Simulation summary

PBEsol gives beta-nickel hydride a lattice parameter along the a axis of 3.671 Å. In the lab, it shows a = 3.725 Å (β, fcc).
PBEsol predicts that a periodic (001) heterostructure of rutile-structured TiO₂ and GeO₂ (1 and 3 cation planes in turn, stress-free, space group Cmmm, the ideal rutile cell's axes a ≤ b) (remark: not checked against measurements) has a unit-cell edge length a of 4.469 Å, a length of lattice vector b of 4.469 Å, a c lattice parameter of 2.906 Å, a formula-unit volume of 29.02 Å³ and a max. cell-angle deviation from 90° of 0.3 deg.
r²SCAN+rVV10 gives wz-AlN with a cation-site Gd concentration of 33.3% ((0001) film at 0% biaxial strain, one quasi-random Al32Gd16N48 cell) (remark: not checked against measurements) a unit-cell edge length a of 3.350 Å and a c-axis lattice constant of 5.236 Å.
r²SCAN+rVV10 predicts that polar orthorhombic (Pca21) HfO2 with Er on 6.25% of the cation sites and compensating vacancies on 1.56% of the O sites ((001) film at +2% biaxial strain, one quasi-random Hf30Er2O63 cell) (remark: not checked against measurements) has a unit-cell edge length a of 5.349 Å, a unit-cell dimension along the b axis of 5.132 Å and a c-axis lattice constant of 5.013 Å.
PBEsol gives polar orthorhombic (Pca21) HfO₂ with Al on 12.5% of the cation sites and compensating vacancies on 3.12% of the O sites (stress-free, one quasi-random Hf28Al4O62 cell) (remark: not checked against measurements; a more distorted form of the stress-free polar phase is lower) a unit-cell edge length a of 5.243 Å, a unit-cell dimension along the b axis of 4.976 Å and a c-axis lattice constant of 5.026 Å.
r²SCAN+rVV10 gives anatase-type TiO₂ containing 1 oxygen vacancy and 2 Ti-site Nd for every 16 formula units (lowest arrangement found, stress-free, space group P1, the ideal anatase cell's axes a ≤ b) (remark: not checked against measurements) a unit-cell edge length a of 3.782 Å, a length of lattice vector b of 3.811 Å, a c lattice parameter of 10.200 Å, a formula-unit volume of 36.75 Å³ and a max. cell-angle deviation from 90° of 0.1 deg.
r²SCAN+rVV10 predicts that zinc blende AlN with Zr on 6.25% of the cation sites and compensating vacancies on 2.08% of the cation sites (stress-free, one quasi-random Al44Zr3N48 cell) (remark: not checked against measurements) has a unit-cell edge length a of 4.406 Å.
r2SCAN gives LaAu intermetallic (Cmcm) (axes a < c < b) a lattice parameter along the a axis of 3.994 Å, a length of lattice vector b of 11.546 Å and a c lattice constant of 4.812 Å. In the lab, it shows a = 3.95, b = 11.2, c = 4.78 Å (on the paper's own axes).
r2SCAN predicts that wz-AlN with a cation-site Sc concentration of 8.33% ((0001) film at 0% biaxial strain, one quasi-random Al44Sc4N48 cell) (remark: not checked against measurements) has a unit-cell edge length a of 3.145 Å and a c-axis lattice constant of 4.995 Å.
HSE06 gives polar orthorhombic (Pca21) HfO₂ with Ni on 6.25% of the cation sites and compensating vacancies on 3.12% of the O sites (stress-free, one quasi-random Hf30Ni2O62 cell) (remark: not checked against measurements) a unit-cell edge length a of 5.224 Å, a unit-cell dimension along the b axis of 5.035 Å and a c-axis lattice constant of 5.075 Å.
r2SCAN predicts that wurtzite GaN with Y on 33.3% of the cation sites (stress-free, one quasi-random Ga32Y16N48 cell) (remark: not checked against measurements) has a unit-cell edge length a of 3.405 Å and a c-axis lattice constant of 5.314 Å.
r²SCAN+rVV10 gives wurtzite AlN alloyed with Sr and Si at 8.33% and 8.33% of the cation sites, respectively (stress-free, one quasi-random Al40Sr4Si4N48 cell) (remark: not checked against measurements) a unit-cell edge length a of 3.154 Å and a c-axis lattice constant of 5.076 Å.
LDA predicts that HfO₂ (polar orthorhombic, No. 29) doped with La on 3.12% of cation sites and F on 1.56% of anion sites (stress-free, one quasi-random Hf31LaO63F cell) (remark: not checked against measurements) has a unit-cell edge length a of 5.195 Å, a unit-cell dimension along the b axis of 5.002 Å and a c-axis lattice constant of 5.020 Å.
PBEsol predicts that hafnium-doped wurtzite Al₀.₇₅Sc₀.₂₅N (6.25% of the cation sites) with 2.08% compensating cation vacancies ((0001) film at 0% biaxial strain, one quasi-random Al32Sc12Hf3N48 cell) (remark: not checked against measurements) has a unit-cell edge length a of 3.282 Å and a c-axis lattice constant of 4.902 Å.
r2SCAN predicts that wz-ZnO with a cation-site Be concentration of 33.3% (stress-free, one quasi-random Zn32Be16O48 cell) (remark: not checked against measurements) has a unit-cell edge length a of 3.059 Å and a c-axis lattice constant of 4.917 Å.
r2SCAN predicts that CaPt₅ intermetallic (P6/mmm) has a lattice parameter along the a axis of 5.351 Å and a c lattice constant of 4.388 Å. When it is measured, a = 5.322, c = 4.368 Å (Cu5Ca type).
RPBE predicts that L12 Al₃Lu has a lattice parameter along the a axis of 4.223 Å. In the lab, Al3Lu (Pm-3m) shows a = 4.187 Å (powder).
PBEsol predicts that zinc blende AlN with Er on 50% of the cation sites (stress-free, one quasi-random Al24Er24N48 cell) (remark: not checked against measurements) has a unit-cell edge length a of 4.770 Å.
r²SCAN+rVV10 predicts that the planar-constrained layered hexagonal phase of Al₀.₆₇Sc₀.₃₃N with 2.08% of the cations replaced by Be and 2.08% of the anions by O (stress-free, one quasi-random Al31Sc16BeN47O cell) (remark: not checked against measurements) has a unit-cell edge length a of 3.423 Å and a c-axis lattice constant of 4.286 Å.
r²SCAN+rVV10 predicts that perovskite SrTiO3 with 1 La for Sr and 1 Al for Ti in 4 formula units (lowest arrangement found, (001) film at -2% biaxial strain, space group P2, pseudocubic axes a ≤ b) (remark: not checked against measurements; for one orientation of the dopants) has a unit-cell edge length a of 3.788 Å, a length of lattice vector b of 3.788 Å, a c lattice parameter of 3.944 Å, a formula-unit volume of 56.58 Å³ and a mean octahedron–anion–octahedron bond angle of 170.9 deg.
r2SCAN gives Ce-substituted Pca2₁ Hf₀.₅Zr₀.₅O₂, 12.5% of cation sites ((001) film at -2% biaxial strain, one quasi-random Hf14Zr14Ce4O64 cell) (remark: not checked against measurements) a unit-cell edge length a of 5.199 Å, a unit-cell dimension along the b axis of 5.003 Å and a c-axis lattice constant of 5.209 Å.
LDA predicts that rock salt GaN with Lu on 33.3% of the cation sites (stress-free, one quasi-random Ga32Lu16N48 cell) (remark: not checked against measurements) has a unit-cell edge length a of 4.416 Å.
r²SCAN+rVV10 gives yttrium-doped wurtzite Zn₀.₆₇Mg₀.₃₃O (4.17% of the cation sites) with 2.08% compensating cation vacancies (stress-free, one quasi-random Zn29Mg16Y2O48 cell) (remark: not checked against measurements) a unit-cell edge length a of 3.284 Å and a c-axis lattice constant of 5.080 Å.
r²SCAN+rVV10 gives rock-salt GaN co-doped with 4.17 at.% Zn and 4.17 at.% Si (cation basis) (stress-free, one quasi-random Ga44Zn2Si2N48 cell) (remark: not checked against measurements) a unit-cell edge length a of 4.203 Å.